DFT results

Task: estimate the r²SCAN+rVV10 result for trigonal Sb2Te3 (antimony telluride) (space group P-3m1).
Answer: shear modulus 16 GPa and Young's modulus 41 GPa
In the lab, Sb2Te3 (R-3m) shows a shear modulus of 18 GPa (polycrystal, 300 K, resonant ultrasound) and a Young's modulus of 45 GPa (polycrystal, 300 K, resonant ultrasound).

Q: What does r²SCAN give for orthorhombic Al3Ga2Ge10P5 (space group Pmm2)?
A: The shear modulus is 54 GPa and the Young's modulus is 133 GPa.

Q: What does r²SCAN+rVV10 give for BaIn4Te7 (space group P4/mbm)?
A: The shear modulus is 19 GPa and the Young's modulus is 46 GPa.

Task: estimate the r²SCAN result for tetragonal C4NNb4Sc (space group I4/mmm).
Answer: shear modulus 205 GPa and Young's modulus 496 GPa

Task: estimate the r²SCAN result for orthorhombic La2LiS5Sb (space group Pnma).
Answer: shear modulus 26 GPa and Young's modulus 68 GPa

Q: What does r²SCAN+rVV10 give for trigonal Cu5Sc3Se7 (space group P3)?
A: The shear modulus is 33 GPa and the Young's modulus is 88 GPa.

Q: What does r²SCAN give for cubic GdMnNi4 (space group F-43m)?
A: The shear modulus is 58 GPa and the Young's modulus is 154 GPa.

Task: estimate the r²SCAN result for monoclinic Hg3O6V2 (space group P2_1/c).
Answer: shear modulus 13 GPa and Young's modulus 34 GPa

Task: estimate the r²SCAN result for orthorhombic RhSn (space group Pnma).
Answer: shear modulus 49 GPa and Young's modulus 130 GPa

Q: What does r²SCAN+rVV10 give for monoclinic CdMg3Sb4 (space group P2_1)?
A: The shear modulus is 20 GPa and the Young's modulus is 53 GPa.

Q: What does r²SCAN give for hexagonal KNZn (space group P6_3/mmc)?
A: The shear modulus is 42 GPa and the Young's modulus is 105 GPa.

Task: estimate the r²SCAN result for trigonal AlMg2N12Ti9 (space group P-3m1).
Answer: shear modulus 206 GPa and Young's modulus 494 GPa

Q: What does r²SCAN+U give for monoclinic AlCrO8V2 (space group C2/m)?
A: The shear modulus is 67 GPa and the Young's modulus is 178 GPa.

Q: What does r²SCAN give for K2BaBeI6 (space group Cmc21)?
A: The shear modulus is 4 GPa and the Young's modulus is 11 GPa.

Q: What does r²SCAN give for monoclinic C3Nb2Zr (space group C2/m)?
A: The shear modulus is 204 GPa and the Young's modulus is 494 GPa.

Task: estimate the r²SCAN result for hexagonal ZrN (zirconium nitride) (space group P6_3/mmc).
Answer: shear modulus 158 GPa and Young's modulus 394 GPa
As measured, ZrN (NaCl type, Fm-3m) has a shear modulus of 159 GPa. As measured, ZrN (fcc, Fm-3m) has a Young's modulus of 510 GPa.

Q: What does r²SCAN give for tetragonal Al4MnOs (space group P4/mmm)?
A: The shear modulus is 111 GPa and the Young's modulus is 268 GPa.

Q: What does r²SCAN give for cubic HfLaN2 (space group Fd-3m)?
A: The shear modulus is 124 GPa and the Young's modulus is 307 GPa.

Task: estimate the r²SCAN result for TaMo2 (space group P4/mmm).
Answer: shear modulus 107 GPa and Young's modulus 282 GPa

Q: What does r²SCAN give for ε-Cu15Si4?
A: The shear modulus is 63 GPa and the Young's modulus is 168 GPa.

Task: estimate the r²SCAN result for orthorhombic Cu3S6Sc2Y (space group Pnma).
Answer: shear modulus 39 GPa and Young's modulus 100 GPa

Task: estimate the r²SCAN result for orthorhombic AlNOZn (space group Pca2_1).
Answer: shear modulus 82 GPa and Young's modulus 213 GPa

Q: What does r²SCAN give for tetragonal Al16Mg5O3 (space group I4mm)?
A: The shear modulus is 44 GPa and the Young's modulus is 109 GPa.

Q: What does r²SCAN give for GaAl(H2S)BrCl5·H2O (space group P1)?
A: The shear modulus is 2 GPa and the Young's modulus is 5 GPa.